Mn2GeS4 (Pnma): theory against experiment

### Volume
| source | value | notes |
|---|---|---|
| r2SCAN meta-GGA | 20.24 Å³/atom | calculated |
| r2SCAN+rVV10 | 19.92 Å³/atom | calculated |
| expt. | 20.55 Å³/atom | diffraction |

### Density
| source | value | notes |
|---|---|---|
| r2SCAN meta-GGA | 3.64 g/cm³ | calculated |
| r2SCAN+rVV10 | 3.7 g/cm³ | calculated |
| expt. | 3.59 g/cm³ | orthorhombic, calculated from X-ray cell |
| expt. | 3.56 g/cm³ | orthorhombic, experimental |